Calculated properties

Compound; Space group; Case; Theory; Remark; Result; observed
TiCoAl; No. 189; -; SevenNet-l3i5 (machine-learned potential); -; K0 179 GPa; -
PbAg2GeO4; No. 23; -; DD-RSH-CAM; -; calculated min. direct gap 2.994 eV; -
NaAcFeH6; No. 156; -; r2SCAN; -; calculated min. direct gap 1.247 eV; -
NbCo3NiAg; No. 8; Cm ordering, 33% unlike pairs; r2SCAN; -; net magnetic moment μ 0.74 μB per atom; -
BaSrRhGe; No. 160; (0001) biaxial strain, ε = -2%; optB88-vdW; -; near-Fermi-level density of states (DOS, window half-width ≈ 0.2 eV) 0.986 states/eV per atom; -
La4IrO7; No. 12; ε_[010] = -3%, uniaxial; SevenNet-0 (machine-learned potential); -; "E_strain 6.499 meV/atom; axial stress under uniaxial loading (tensile positive) -4.532 GPa"; -
Sc2Ru3Co; No. 166; -; HSE06; -; calculated bandgap 0.00 eV; -
monoclinic NaSbS2; C2/c; started as C2/c; HSE06@PBE; -; calculated min. direct gap 1.444 eV; NaSbS2 (alloy, Fm-3m): smallest direct gap = 2.0 eV (film, optical absorption)
Mn5CuGe2; No. 38; ε_[010] = -1%, uniaxial; r2SCAN; -; "near-Fermi-level density of states (DOS, window half-width ≈ 0.2 eV) 0.736 states/eV per atom; spin polarization around the Fermi energy -41.25 %; highest spin magnetic moment among all atomic sites 3.682 μ_B; E_strain 7.941 meV/atom; axial stress under uniaxial loading (tensile positive) -4.779 GPa"; -
C6H18BGaO; No. 14; -; PET-OMAD-S+D3(BJ) (machine-learned potential); -; mean atomic volume 8.1 Å³ per atom; volume = 9.26 Å³/atom (190 K, diffraction)
HfZr3Co4Pt4In4; P-43m; spins tetrahedral; LDA; -; net magnetic moment μ 0.00 μB per atom; -
cubic BaVO3; -; -; LDA; doubtful; highest spin magnetic moment among all atomic sites 0.000 μ_B; -
C22H14N2; P21/c; at 6 GPa; HSE06+D3(BJ); -; mean atomic volume 7.4 Å³ per atom; C22H14N2 (P21/c) at ambient pressure: volume = 9.59 Å³/atom (293 K, diffraction)
TaW3Se8; No. 187; -; GFN1-xTB (tight binding); -; near-Fermi-level density of states (DOS, window half-width ≈ 0.4 eV) 0.342 states/eV per atom; -
Ba2YZrO6; No. 12; under 15 GPa pressure; PBEsol; doubtful: the average over energy may be far from the value at the Fermi level itself, and can even change the other way; near-Fermi-level density of states (DOS, window half-width ≈ 0.2 eV) 1.014 states/eV per atom; -
Co2AgCuAl6; No. 156; under 12 GPa pressure; SCAN; -; near-Fermi-level density of states (DOS, window half-width ≈ 0.2 eV) 0.318 states/eV per atom; -